DFT results

Within r2SCAN, C₂CaCdO₆ (P2₁/c, No. 14) is found to have an average distance from Ca to its 6 nearest neighbors of 2.361 Å and an average distance from Cd to its 6 nearest neighbors of 2.323 Å. TaW6 (Fmmm) was studied in SevenNet-0 (machine-learned potential), where its cell volume per atom equals 16 Å^3/atom. Within r2SCAN+rVV10, Ti2Sn3Se10 (C2/m) is found to have a density of states within about 0.4 eV of the Fermi energy of 0.214 states/eV per atom. A neutral Ta self-interstitial (Taᵢ) in M'-type yttrium orthotantalate (pure-element reservoirs, 24-atom supercell) was studied in r2SCAN (remark: doubtful: it includes the strain energy of another functional's geometry), where its defect formation enthalpy ΔH_f equals 4.6 eV. Within LDA+SOC, an isolated sheet of PtSSe is found to have a density of states within about 0.4 eV of the Fermi energy of 0.012 states/eV per atom. In experiments on GaP (P63mc), the band gap is 2.19 eV (nanostructure, film, 10 K, photoluminescence excitation). Within revPBE, the (10-10) surface of wurtzite GaP (P63mc) (10.1 Å film) is found to have a calculated VBM–CBM gap of 1.5 eV. the (10-10) δ-Al₃Ni₂ surface (P-3m1, No. 164) (thickness t = 7.0 Å) was studied in PET-OMat-S (machine-learned potential), where its surface energy per unit area equals 2.2 J/m^2. Within PBE, Sr6AlGaN6 (P-6) (remark: doubtful) is found to have a static dielectric constant of 16. The (010) surface of alpha-PbF2 (Pnma) (5.8 Å film) was studied in HSE06@PBE, where its valence band maximum below the vacuum level equals 7.1 eV. Within PBE, a film with its surfaces parallel to the (111) planes of W (wolfram) (film thickness ~7 Å) is found to have an a-axis length of 4.501 Å, an average nearest-neighbor distance of 2.605 Å and a thickness d from the bottommost to the topmost atom of 5.922 Å. A film with its surfaces parallel to the (11-20) planes of TaC (tantalum monocarbide) (film thickness ~11 Å) was studied in r2SCAN+SOC, where its density of states within about 0.2 eV of the Fermi energy equals 0.523 states/eV per atom. Se substituting for P (next to 3 Ag and 6 Ca) in Ca3Ag3P2Bi (P3) (1 in 6) was studied in PET-OMAD-S (machine-learned potential), where its energy of substitution equals -0.6 eV. The (110) facet of CaV₂O₆ (calcium metavanadate) (C2/m, No. 12) (thickness t = 6.8 Å) was studied in CHGNet 0.3.0 (machine-learned potential), where its surface energy per unit area equals 0.3 J/m^2. Within PBE+rVV10L+U, a sheet of CrSBr (Pmmn) (2 layers) is found to have a magnetic moment per atom of 1.0 Bohr magnetons per atom. Within PBEsol, the (100) surface of W2Co2CSe (Pmn21) (7.6 Å film) is found to have a density of states within about 0.2 eV of the Fermi energy of 0.846 states/eV per atom. Ta3GeSi5 (C2) was studied in PET-MAD-S 1.6 (machine-learned potential), where its K_0 equals 163 GPa. The (11-20) surface of TiTaC2 (R-3m) (9.3 Å film) was studied in PBEsol, where its surface energy per unit area equals 3.9 J/m^2. Within PBE, a neutral Zr self-interstitial (Zrᵢ) in C49 zirconium disilicide (supercell of 30 atoms, under silicon-rich conditions) is found to have a defect formation enthalpy ΔH_f of 6.2 eV. Mg₃N₈Si₄Zn (P1, No. 1) was studied in PET-OMat-S (machine-learned potential), where its cell volume per atom equals 11 Å^3/atom. Within PBEsol, Mo₅W₂ (R-3m, No. 166) is found to have a density of states within about 0.2 eV of the Fermi energy of 0.556 states/eV per atom. A sheet of In2Te3 (R-3m) (2 layers) was studied in PBE+D3(BJ), where its average nearest-neighbor distance equals 2.928 Å, its thickness d from the bottommost to the topmost atom equals 16.29 Å and its avg. interlayer spacing equals 9.385 Å. In experiments on MgO (Fm-3m), the surface energy is 1.2 J/m² (experimental). the (110) rock-salt magnesia surface (thickness t = 9.0 Å) was studied in revPBE (remark: doubtful: it includes the strain energy of another functional's geometry), where its surface energy per unit area equals 2.0 J/m^2. the (11-20) Cd₂SeTe surface (P3m1, No. 156) (thickness t = 6.8 Å) was studied in LDA, where its valence band maximum below the vacuum level equals 5.7 eV. Within r2SCAN, substitutional Mg on the Li site (Mg_Li) (site 1 of 2) in beta-trilithium phosphate (Pmn2₁, No. 31) (substituted fraction x = 1/12) (remark: doubtful: it includes the strain energy of another functional's geometry) is found to have an energy of substitution of 2.9 eV.